Calculated properties

SrRuO3 in Cmcm, No. 63, at 5 GPa by PBEsol → volume per atom 12 Å³ per atom [lab value: SrRuO3 (Pnma) at ambient pressure: volume 12.08 Å³/atom (diffraction)]
SnO2 in P6422, No. 181 by PBE → formation enthalpy -1.3 eV atom⁻¹ [lab value: SnO2 (rutile, P42/mnm): formation enthalpy -138.8 kcal/mol]
ZnSiO3 in Pmn21 by r2SCAN (remark: doubtful) → directionally averaged hole effective mass (harmonic mean) 2.461 mₑ
PdCoGe4 in R-3m, No. 166, at 10 GPa by r2SCAN → density of states within about 0.2 eV of the Fermi energy 0.269 states/eV per atom
K2CdSe2O6 in R-3m, No. 166 by MACE-MPA-0 (machine-learned potential) → volume per atom 17 Å³ per atom [lab value: volume 16.14 Å³/atom (298 K, diffraction)]
InGaAlSb3 in P3m1, No. 156 by r2SCAN → volume per atom 31 Å³ per atom
YSc3GaN5 in R3m by LDA → volume per atom 11 Å³ per atom
Mg6S3Se2Te in Cm, No. 8 by PBEsol → electron band mass 0.22 mₑ
antiperovskite Sc3BIn by PBEsol → volume per atom 20 Å³ per atom [lab value: volume 18.96 Å³/atom (diffraction)]
Sb2SSeI2 in Pmn21, No. 31, -1% biaxial strain in the (001) plane by PBE+D3(BJ) (remark: doubtful: the k-points may have missed a band edge, or a crossing of bands) → electron band mass 0.32 mₑ
CdZn2S2Se in P3m1, on the lattice of MgZn2S2Se by PBEsol → electron band mass 0.13 mₑ
GeCoSi in F-43m by LDA → volume per atom 13 Å³ per atom
MgPb4Se3Te2 in Cm, No. 8, +0.75% shear strain between [100] and [010] by LDA (remark: doubtful) → electron band mass 0.20 mₑ
Ta2NbP3 in P-6m2 by PBE → density of states within about 0.2 eV of the Fermi energy 0.173 states/eV per atom
cubic BaTiO3 in Pm-3m, No. 221, +1% biaxial strain in the (001) plane by PET-OMat-S (machine-learned potential) (remark: without LO-TO splitting) → top zone-centre optical mode 452 cm⁻¹ [lab value: unstrained BaTiO3 (P4mm): highest zone-centre phonon 515 cm⁻¹ (single crystal, Raman)]
ZrCu in Pm-3m, -0.75% biaxial strain in the (001) plane by r2SCAN → density of states within about 0.2 eV of the Fermi energy 1.379 states/eV per atom, mean Fermi speed 2.924 10⁵ m/s, strain energy 0.169 meV atom⁻¹, average in-plane normal stress (+ tensile, − compressive) -0.360 GPa
Li3PO4 in Pnma by HSE06@PBE → theoretical band-gap energy 7.6 eV [lab value: optical gap 8.37 eV (single crystal, 78 K, optical absorption edge at K = 100 cm-1)]
SnSiGe2O8 in C2/m, No. 12, C2/m order with 33% unlike pairs by MACE-MPA-0 (machine-learned potential) → bulk modulus 208 GPa
Ti2Nb3Mo3 in Pmm2, No. 25, +2.4% biaxial strain in the (010) plane, other dimensions held by r2SCAN → density of states within about 0.2 eV of the Fermi energy 1.258 states/eV per atom, strain energy 21.59 meV atom⁻¹, average in-plane normal stress (+ tensile, − compressive) 8.700 GPa
YLuAl2O6 in P-3m1, No. 164 by mBJ → theoretical minimum vertical band gap 5.802 eV
CuPt-ordered Ga2PAs in R3m, No. 160, +1.5% biaxial strain in the (11-20) plane by PET-OMat-S (machine-learned potential) → strain energy 4.648 meV atom⁻¹, average in-plane normal stress (+ tensile, − compressive) 2.166 GPa
PbSi3C4 in P3m1, +1.5% uniaxial strain along [11-20] by GW (G₀W₀@PBEsol) → theoretical minimum vertical band gap 1.766 eV
Fe2MnPt3Ni2 in Cmmm, No. 65 by SevenNet-0 (machine-learned potential) → Hill shear modulus 44.89 GPa, Young's modulus (Voigt–Reuss–Hill average) 112.0 GPa, Poisson's ratio (Voigt–Reuss–Hill average) 0.248, isotropic aggregate VP 3.091 km s⁻¹, vt (polycrystal) 1.790 km s⁻¹, elastic Debye temperature θD 252.3 K
Al5GaN6 in P31m, No. 157 by PBEsol → a 5.409 Å, length of lattice vector c 5.025 Å, calculated density 3.764 g cm⁻³, average distance from each atom to its closest neighbor 1.895 Å